Calculated properties

## SrCaGaGe (space group Amm2)
r²SCAN results
ρλ figure of merit along the worst transport axis: 206 ×10⁻¹⁶ Ω m²

## Th2Zn (space group I4/mcm)
r²SCAN results
ρλ figure of merit along the worst transport axis: 15.5 ×10⁻¹⁶ Ω m²

## rhombohedral As1 Br6 K1 Tl2 (space group R-3)
r2SCAN+rVV10 results
calculated lowest direct bandgap including spin-orbit interaction: 3.21 eV

## tetragonal MgRu<sub>2</sub>Ge<sub>2</sub> (space group P4/mbm, #127)
r²SCAN results
width of the hyperbolic region: 0.00 eV
average interband ε₂ between 800 and 2500 nm: 27

## CsTl2LaI6 (space group R3)
r2SCAN+rVV10 results
number of 5p electrons per cesium atom in filled states: 6.0
normalized first moment of the occupied Cs 5p projected density of states about the VBM: -7.73 eV
number of 6s electrons per thallium atom in filled states: 2.0
normalized first moment of the occupied Tl 6s projected density of states about the VBM: -3.92 eV
number of 6p electrons per thallium atom in filled states: 1.0
number of 5d electrons per lanthanum atom in filled states: 1.7

## chalcopyrite AgGaTe<sub>2</sub>
r2SCAN+rVV10 results
compression modulus: 49 GPa
experiment: bulk modulus = 41.21 GPa (powder)

## tetragonal TiCoGa<sub>5</sub> (space group P4/mmm, #123)
r²SCAN results
interband ε<sub>2</sub> at 3 eV: 21
interband ε<sub>2</sub> at 5 eV: 15

## monoclinic C<sub>6</sub>H<sub>4</sub>N<sub>2</sub>O<sub>7</sub>U (space group C2, #5)
r2SCAN+rVV10 shifted to the HSE06 gap results
refractive index in the long-wavelength limit: 1.71
electronic part of the relative permittivity (ε<sub>el</sub>): 2.92
refractive index at 589 nm: 1.74
long-wavelength refractive-index anisotropy: 0.163
Δn at 589 nm: 0.187
Abbe number V<sub>d</sub>: 27

## rhombohedral AgGa<sub>2</sub>Al<sub>2</sub> (space group R-3m, #166)
r²SCAN results
NN Ag–Al separation: 2.84 Å
NN Ga–Al separation: 2.85 Å

## monoclinic YIrF<sub>7</sub> (space group P2<sub>1</sub>/c, #14)
r²SCAN results
yttrium electric field gradient (V<sub>zz</sub>): -3.88 ×10²¹ V/m²
EFG asymmetry (Y): 0.58

## tetragonal HfZn<sub>12</sub> (space group I4/mmm, #139)
r²SCAN results
plasma energy: 5.49 eV
Fermi velocity v<sub>F</sub> (rms): 8.43 ×10⁵ m/s
λ × ρ<sub>0</sub>: 15.2 ×10⁻¹⁶ Ω m²
lowest plasma frequency ω<sub>p</sub>: 5.03 eV
maximum plasma energy ħω_p: 6.30 eV
resistivity scaling figure of merit ρλ for the best axis: 11.6 ×10⁻¹⁶ Ω m²

## tetragonal Y<sub>3</sub>S<sub>4</sub> (space group I4/mmm, #139)
r²SCAN results
E<sub>f</sub>: -2.35 eV per atom

## tetragonal ZrIr<sub>2</sub>Zn (space group P4/mmm, #123)
r²SCAN results
NN Ir–Zn separation: 2.69 Å
NN Zr–Ir separation: 2.78 Å

## trigonal Na<sub>2</sub>Tl<sub>3</sub>RhF<sub>9</sub> (space group P-3m1, #164)
r²SCAN results
hull distance: 62 meV atom⁻¹
cohesive energy of the solid: 3.65 eV per atom
density: 6.49 g/cm³
heat of formation with spin-orbit effects included: -2.163 eV per atom

## double perovskite Nd<sub>2</sub>MgIrO<sub>6</sub>
r²SCAN results
elastic tensor component C<sub>46</sub>: -4.6 GPa

## BaAg2Se2 (space group C2/c)
r2SCAN+rVV10 results
average Bader charge of Ag: 0.23 e
average Bader charge of Ba: 1.46 e
average Bader charge of Se: -0.96 e

## orthorhombic SnTe<sub>2</sub> (space group Pbca, #61)
r2SCAN+rVV10 results
CIELAB lightness L*: 69
a* value: 2
b* coordinate in CIELAB colour space: -4
CIELAB chroma C*: 5

## monoclinic Ca<sub>3</sub>Pt<sub>3</sub>Si (space group C2/m, #12)
r²SCAN results
NN Pt–Si separation: 2.36 Å
nearest-neighbour Pt–Pt distance: 2.68 Å
NN Ca–Pt separation: 2.99 Å

## tetragonal Sr<sub>2</sub>BiCu<sub>3</sub>O<sub>6</sub> (space group P4/mmm, #123)
r²SCAN results
elastic tensor component C<sub>11</sub>: 226 GPa
elastic tensor component C<sub>12</sub>: 96.1 GPa
elastic tensor component C<sub>13</sub>: 58.9 GPa
elastic tensor component C<sub>33</sub>: 184 GPa
elastic tensor component C<sub>44</sub>: 21.7 GPa
elastic tensor component C<sub>66</sub>: 69.0 GPa

## orthorhombic Au1 Te1 Y2 (space group Cmcm)
r2SCAN+rVV10 results
electronic density of states at the Fermi level N(E<sub>F</sub>): 0.48 per eV per atom

## cubic HfMoMn<sub>4</sub> (space group F-43m, #216)
r²SCAN results
electronic density of states at the Fermi level N(E<sub>F</sub>): 0.64 per eV per atom

## C14H18Fe (space group P-1)
HSE results
calculated E<sub>g</sub> (direct): 2.87 eV

## tetragonal CaCuGa<sub>2</sub>Al (space group I-4m2, #119)
r²SCAN results
average interband ε₂ between 800 and 2500 nm: 18

## tetragonal Mg<sub>12</sub>PtIn<sub>3</sub> (space group P4/mmm, #123)
r²SCAN results
volume-normalized absorption cross section of a small nanosphere in water (400–700 nm): 9.5 μm²/μm³
volume-normalized absorption cross section of a small nanosphere in water (700–1350 nm): 1.8 μm²/μm³